Formula  Space group  System  Method  Remark  Result  measured
monoclinic ordered Hf0.5Ti0.5O2  #13  -  r²SCAN  -  bulk modulus B0 200 GPa  Hf0.5Ti0.5O2 (columbite-type (alpha-PbO2), disordered cations, Pbcn): bulk modulus 147 GPa (ceramic, 300 K, high-pressure x-ray diffraction)
rhombohedral HgCd2S2Se  #160  -  PET-OMAD-S (machine-learned potential)  -  C44 13.30 GPa; ν_VRH 0.374; longitudinal acoustic velocity (polycrystalline average) 3.555 km/s; transverse elastic wave velocity in the polycrystal 1.593 km/s; θD from elastic constants 180.5 K  -
rocksalt baria  #225  +2.4% biaxial (001) strain at constant perpendicular cell length  EV93  -  theoretical smallest direct gap 2.472 eV  unstrained BaO (NaCl type, Fm-3m): smallest direct gap 3.98 eV (single crystal, 2 K, direct gap at X point)
alpha-quartz germanium(IV) oxide  #154  -  M06  -  theoretical electronic band gap 5.8 eV  band gap 6.6 eV (hexagonal, quartz type)
tetragonal yttrium nickel borocarbide (YNi2B2C)  #139  (100) plane strained biaxially by -2.4%  PBEsol  -  mean atomic volume 10 Å^3/atom  -
monoclinic HfTiRuPtSb2  #9  uniaxial strain ∥ [010]: +1.6%  r²SCAN  -  frequency of the lowest Γ-point optical mode (negative values denote imaginary frequencies) 92.97 cm^-1  -
orthorhombic intermetallic Y2PdNiAl4  #38  -  PBEsol  without LO-TO splitting  maximum zone-center phonon frequency (no LO-TO splitting) 373 cm^-1  -
tetragonal SrCuRuGe2 (strontium copper ruthenium germanide)  #119  -  r2SCAN+rVV10  -  formation energy -0.4 eV/atom  -
tetragonal NaAlSiSe4  #82  at the lattice parameters of AgAlSiSe4  AM05  -  theoretical electronic band gap 2.5 eV  -
SiC  Imm2  +0.8% biaxial strain in the (100) plane  GFN1-xTB (tight binding)  -  mean atomic volume 12 Å^3/atom  unstrained SiC (24-layer polytype, R3m): volume 10.37 Å³/atom (diffraction)
trigonal PbRuTeO6  #149  (0001) plane strained biaxially by -1%  HSE06  -  maximum local spin moment 1.308 Bohr magnetons; strain energy per atom 2.646 meV/atom; mean in-plane normal stress in the tension-positive convention -2.992 GPa  -
rocksalt caesium fluoride  #225  ε = +1.6% along [001], all other strain components zero  r²SCAN  -  theoretical electronic band gap 6.0 eV  unstrained CsF (Fm-3m): band gap 9.9 eV
rhombohedral AuGaS2 (gold gallium sulfide)  #166  -  r²SCAN  -  volumetric mass density 6.811 g/cc; mean NN distance 2.331 Å; unit-cell parameter a 3.605 Å; lattice constant c 21.50 Å; mean Ga-site bond distance (CN = 6) 2.450 Å  -
cubic ordered Hf0.5Zr0.5W2  #216  -  PBEsol  -  formation energy -0.1 eV/atom  -
orthorhombic La4Se3O4  #38  (010) plane strained biaxially by -1.6%  r2SCAN+D3(BJ)  -  theoretical electronic band gap 1.5 eV  unstrained La4Se3O4 (Amm2): band gap 1.9 eV (powder, diffuse reflectance)
Cd4S3Te  Cm  -1% uniaxial strain along [100]  N12  -  theoretical electronic band gap 0.6 eV  -
rhombohedral ordered Mg0.2Zn0.8O  #166  -  r²SCAN  -  formation energy -1.8 eV/atom  -
rhombohedral intermetallic PtNi  #166  (11-20) plane strained biaxially by -1%  PBEsol  -  net spin moment 0.5 μB per atom  unstrained PtNi (disordered, Fm-3m): saturation moment per atom 0.25 μB (disordered, vibrating sample magnetometer)
trigonal ordered CdS0.25Se0.25Te0.5  #156  -  MACE-MPA-0 (machine-learned potential)  -  frequency of the lowest Γ-point optical mode (negative values denote imaginary frequencies) 23.25 cm^-1  -
rhombohedral intermetallic BaPd2Sn  #166  -  MACE-MPA-0 (machine-learned potential)  -  bulk modulus B0 44 GPa  -
Ga3B2Bi5  I-4m2  -  r²SCAN  -  frequency of the lowest Γ-point optical mode (negative values denote imaginary frequencies) 31.37 cm^-1  -
rhombohedral Ba3As2O8  #166  -  PBEsol  without LO-TO splitting  maximum zone-center phonon frequency (no LO-TO splitting) 812 cm^-1  -
tetragonal intermetallic Ir2AgAuSn8  #139  [001], [100] shear strain component = +4.5%  MACE-MPA-0 (machine-learned potential)  -  strain energy per atom 3.049 meV/atom; shear stress τ 0.886 GPa  -
hexagonal intermetallic Ti2CuAg3  #187  (11-20) plane strained biaxially by +0.75%  r²SCAN  -  DOS within ~0.2 eV of EF 0.708 states/eV per atom; strain energy per atom 1.115 meV/atom; mean in-plane normal stress in the tension-positive convention 1.509 GPa  -
cubic Be4SeO3  #215  -  SevenNet-0 (machine-learned potential)  -  frequency of the highest optical mode at Γ in the computed cell 677.4 cm^-1; enthalpy of mixing ΔH_mix from the F-43m end members BeSe and BeO 536.8 meV/atom  -
cubic intermetallic NbFe2In  #225  +2% biaxial (110) strain at constant perpendicular cell length  HSE06  -  theoretical smallest direct gap 1.620 eV; strain energy per atom 16.93 meV/atom; mean in-plane normal stress in the tension-positive convention 9.226 GPa  -
tetragonal Cs2RhClBr5  #107  -  PBEsol  -  bulk modulus B0 12 GPa  -
trigonal intermetallic InGa5Bi6  #156  (0001) plane strained biaxially by -3%  PBEsol  -  mean in-plane normal stress in the tension-positive convention -2.555 GPa  -
monoclinic Ca3Sn2PbS6 (calcium tin lead sulfide)  #12  -  r²SCAN  -  volumetric mass density 4.316 g/cc; mean NN distance 2.871 Å; unit-cell parameter a 12.95 Å; length of lattice vector b 5.788 Å; lattice constant c 8.195 Å; angle between the a and c axes of the conventional cell 108.4 deg  -
monoclinic BaNbP2O8  #12  -  PBEsol  doubtful: a missing or small moment may come from starting with too little spin, or none  theoretical electronic band gap 0.0 eV  -
tetragonal intermetallic Y6PdPtAg4  #139  -  AM05  -  DOS within ~0.4 eV of EF 0.759 states/eV per atom  -
CuSi2P3  Imm2  -  HSE06  -  theoretical electronic band gap 0.3 eV  -